triclinic Cu2AgSiF8 [P-1]; r²SCAN; volume per atom 12.3 Å^3/atom
hexagonal RuTh6Te2 [P-62m]; r2SCAN+rVV10; volume per atom 28.5 Å^3/atom
rhombohedral Ti4MnTe8 [R-3m]; r2SCAN+rVV10; volume per atom 27.0 Å^3/atom
tetragonal InNbHf2 [P4/mmm]; r²SCAN; volume per atom 20.9 Å^3/atom
Ca2SbAs2 [P4/mbm]; r2SCAN+rVV10; volume per atom 24.6 Å^3/atom
rhombohedral Ru3Nb3Ta2 [R3m]; r²SCAN; volume per atom 16.1 Å^3/atom
trigonal InHgKCl6 [P-31c]; r2SCAN+rVV10; volume per atom 28.8 Å^3/atom
orthorhombic NiCa3Ba [Pmn21]; r2SCAN+rVV10; volume per atom 38.0 Å^3/atom
triclinic C21H24O8S2 [P1]; r2SCAN+rVV10; volume per atom 9.5 Å^3/atom
orthorhombic RhNiMg [Imma]; r²SCAN; volume per atom 14.2 Å^3/atom
Ni2VAl [Fm-3m]; r²SCAN; volume per atom 11.9 Å^3/atom
ErPtIn [P-62m]; r²SCAN; volume per atom 21.1 Å^3/atom [experiment: volume 20.89 Å³/atom (diffraction)]
cubic Al2Sc6N [Fm-3m]; r²SCAN; volume per atom 19.4 Å^3/atom
tetragonal Ru4V5Nb [P4/mmm]; r²SCAN; volume per atom 13.8 Å^3/atom
orthorhombic Rh6Zr5Sc [Cmmm]; r²SCAN; volume per atom 17.5 Å^3/atom
C5H11Cl2O3V [P-1]; r2SCAN+rVV10; volume per atom 10.1 Å^3/atom [experiment: volume 10.75 Å³/atom (173 K, diffraction)]